DFT results

When Ti6AgAu [Pm-3, no. 200] is calculated with WC, the formation energy per atom is -0.22 eV/atom. We ran MACE-MPA-0 (machine-learned potential) on MgHg2S3 [Cc, no. 9] (+3.6% uniaxial strain along [010]) and found that its wavenumber of the lowest-lying optical phonon at the Brillouin zone centre (negative if imaginary) is 26.56 cm⁻¹. We ran r2SCAN on Hf3ZrC2N2 [P-6m2, no. 187] and found that its atomic volume is 12.2 A^3/atom. When SrPdGe3 [I4mm, no. 107] (at 5 GPa) is calculated with r2SCAN (remark: without LO-TO splitting), the highest phonon wavenumber at q = 0 (without LO–TO splitting) is 239 cm⁻¹. When K2PtTe2 [Cmc21, no. 36] is calculated with r2SCAN+D3(BJ)-ATM, the atomic volume is 32.7 A^3/atom. We ran AM05 on IrRh5Ni3 [P31m, no. 157] and found that its magnetic moment is 0.16 Bohr magnetons per atom. When Ba2Sr2In3GaAl4 [I4mm, no. 107] is calculated with HSE06, the formation energy per atom is -0.39 eV/atom. When Sn2ZrS4Se2 [P3m1, no. 156] is calculated with rVV10 (remark: without LO-TO splitting), the highest phonon wavenumber at q = 0 (without LO–TO splitting) is 320 cm⁻¹. We ran LDA on Al6AsSb5 [P3m1, no. 156] and found that its directional harmonic mean hole mass ⟨1/mh*⟩⁻¹ is 0.186 m0. We ran HSE06 on BaSr2CaSe4 [P2/m, no. 10] (-3% uniaxial strain along [100]) and found that its theoretical electronic band gap is 2.82 eV. When MnFe2Ge [Fm-3m] is calculated with HSE06 (remark: doubtful), the formation energy per atom is 0.25 eV/atom. We ran AM05 on PdCd [P4/mmm] and found that its mean density of states in a window of roughly ±0.2 eV centred on EF is 0.243 states/eV per atom, its average electron speed at the Fermi level is 11.14 10⁵ m/s, its directionally averaged bare plasma frequency is 7.054 eV, its intraband plasma energy for polarisation parallel to the basal plane is 6.189 eV, its Drude plasma frequency for light polarized along c is 8.525 eV and its direction-averaged resistivity scaling figure of merit (ρ0λ) is 11.59 10⁻¹⁶ Ω m². We ran HSE06 on V2Se3 [R-3c, no. 167] (remark: not the ground state; doubtful) and found that its atomic volume is 18.4 A^3/atom. When NbO (niobium monoxide) [Pm-3m, no. 221] (+0.5% uniaxial strain along [111]) is calculated with LDA, the mean density of states in a window of roughly ±0.2 eV centred on EF is 0.396 states/eV per atom, the elastic strain energy is 0.250 meV/atom and the axial stress under uniaxial loading (tensile positive) is 1.458 GPa. When AgAlS2 (silver aluminum sulfide) [Pna21, no. 33] (at 2 GPa) is calculated with r2SCAN+D4, the atomic volume is 20.5 A^3/atom. Experimentally, AgAlS2 (P3m1) at ambient pressure has a volume of 18.14 Å³/atom (diffraction). When K2NaAgF6 [Fm-3m, no. 225] is calculated with HSE06, the atomic volume is 15.8 A^3/atom. When MgSbS2Br [C2/m, no. 12] is calculated with TASK, the theoretical electronic band gap is 2.64 eV. When Hf3TiC2N2 [Pmm2, no. 25] (on the lattice of Hf3ZrC2N2) is calculated with r2SCAN, the theoretical electronic band gap is 0.00 eV. When ZrSnO4 [I41/a] is calculated with MS-PBEl, the theoretical electronic band gap is 3.44 eV. We ran TASK on bcc vanadium and found that its mean density of states in a window of roughly ±0.2 eV centred on EF is 1.600 states/eV per atom, its average electron speed at the Fermi level is 4.327 10⁵ m/s, its directionally averaged bare plasma frequency is 8.374 eV and its direction-averaged resistivity scaling figure of merit (ρ0λ) is 3.559 10⁻¹⁶ Ω m². Measurements on V (Im-3m) find a plasma energy of 4.9 eV (295 K, Drude fit). When BaSrMgP2 [Cm, no. 8] is calculated with vdW-DF3-opt2, the formation energy per atom is -1.07 eV/atom. When Pb2CdS3 [Immm, no. 71] (+4.5% biaxial strain in the (001) plane) is calculated with optB88-vdW, the elastic strain energy is 30.26 meV/atom and the mean in-plane normal stress in the tension-positive convention is 4.232 GPa. We ran r2SCAN on Sc2CdGa3 [P3m1, no. 156] and found that its mass density is 6.085 g cm⁻³, its average nearest-neighbor distance ⟨dNN⟩ is 2.698 Å, its unit-cell parameter a is 4.416 Å, its lattice constant c is 6.650 Å and its average Cd-site bond length (10 nearest neighbors) is 2.908 Å. We ran PBEsol on Na2YSbS4 [P2/m, no. 10] (remark: without LO-TO splitting) and found that its highest phonon wavenumber at q = 0 (without LO–TO splitting) is 272 cm⁻¹.